crystal & space group & case & method & remark & result & lab value \\
\hline
magnesium silicofluoride (MgSiF6) & Fm-3m & - & DFT-PBEsol & - & calculated bandgap energy 7.47 eV & - \\
BiSb3S4O4 & Amm2 & - & DFT-PBEsol & doubtful: the cell and its end members may not have kept one structure & ΔH_mix relative to BiSO (I4/mmm) and SbSO (I4/mmm) -4.205 meV atom⁻¹ & - \\
AlB2PAs2 & Imm2 & - & DFT-PBEsol & - & formation enthalpy -0.13 eV atom⁻¹ & - \\
Cd4In6O12Te & I-43m & - & SevenNet-0 (machine-learned potential) & - & atomic volume 21.0 A^3/atom & - \\
Cs4H2ClBr & P2/m & at 6 GPa & DFT-PBEsol & doubtful: it relaxed to a cell whose proportions differ from the given one's by over 8%; without LO-TO splitting & top zone-centre optical mode 859 cm⁻¹ & - \\
dipotassium peroxide (KO) & P4_2/mnm & - & mTASK & - & reflectance (589 nm) 2.605 %; index of refraction at 589 nm 1.385; extinction coefficient at 589 nm 0.000; index of refraction at 193 nm 1.456; extinction coefficient at 193 nm 0.000 & - \\
Bi2BaSe4 & R-3m & - & HSE12 & - & calculated bandgap energy 1.35 eV & - \\
Al2Rh3Fe & P4/mmm & - & DFT-PBEsol & - & electronic DOS in a window of about ±0.4 eV centered on the Fermi energy 0.518 states/eV per atom; spin polarisation near the Fermi level -52.09 %; maximum atom-resolved spin moment 3.190 μ_B & - \\
Co3Ge & I4/mmm & - & DFT-PBEsol & - & atomic volume 10.8 A^3/atom & - \\
Rh2CaSrGe2 & P4mm & - & DFT-HSE06 & doubtful: it includes the strain energy of another functional's geometry & formation enthalpy -0.83 eV atom⁻¹ & - \\
HfCdAg2Se2Te2 & Fmm2 & - & DFT-PBEsol & - & atomic volume 29.5 A^3/atom & - \\
WVMoCr & P4mm & - & DFT (LDA) & doubtful: it includes the strain energy of another functional's geometry & ΔH_mix relative to WMo2Cr (P4mm) and WV2Cr (P4mm) -43.30 meV atom⁻¹ & - \\
CuPtCo & Imm2 & - & DFT (LDA) & - & magnetic moment per atom 0.70 μB per atom & - \\
Ti2CSi & Pmn21 & - & DFT-PBEsol & - & θD from the mean sound velocity 680.1 K & - \\
SnPt & P2_13 & - & PET-OMAD-S (machine-learned potential) & - & atomic volume 19.1 A^3/atom & SnPt (P63/mmc): volume = 19.91 Å³/atom (diffraction) \\
AuCsICl & Cm & - & WC & - & electron effective mass 0.66 m0 & - \\
stannite-type AZTS & - & +1.5% biaxial strain in the (001) plane & optB86b-vdW & - & atomic volume 23.1 A^3/atom & - \\
CoTiCrSi & F-43m & - & DFT-PBEsol & - & atomic volume 11.7 A^3/atom & - \\
Ga5HfSc2 & I4mm & - & DFT-r2SCAN & - & electronic DOS in a window of about ±0.2 eV centered on the Fermi energy 0.425 states/eV per atom & - \\
PbGe3O8 & R-3 & - & DFT-r2SCAN & doubtful: the cell and its end members may not have kept one structure & ΔH_mix relative to PbO2 (Pa-3) and GeO2 (Pa-3) -24.88 meV atom⁻¹ & - \\
AlZn2LiO4 & I-42m & - & MACE-MPA-0 (machine-learned potential) & - & elastic stiffness constant C44 83.15 GPa; Hill-averaged Poisson ratio 0.310; polycrystalline P-wave velocity 6.602 km s⁻¹; vt (polycrystal) 3.465 km s⁻¹; θD from the mean sound velocity 511.9 K & - \\
Sn2InFe3 & P6/mmm & - & HSE12s & not the ground state; doubtful & wavenumber of the lowest-lying optical phonon at the Brillouin zone centre (negative if imaginary) 52.20 cm⁻¹ & - \\
sodium zirconium chloride (Na2ZrCl6) & R-3 & - & rVV10 & - & atomic volume 25.6 A^3/atom & - \\
ZnPdMg5 & P4/mmm & - & PET-OMat-S (machine-learned potential) & - & Voigt–Reuss–Hill shear modulus 24.67 GPa; Hill Young's modulus EH 63.42 GPa; elastic stiffness constant C11 87.41 GPa; elastic stiffness constant C12 20.47 GPa; elastic stiffness constant C13 41.40 GPa; elastic stiffness constant C33 62.44 GPa & - \\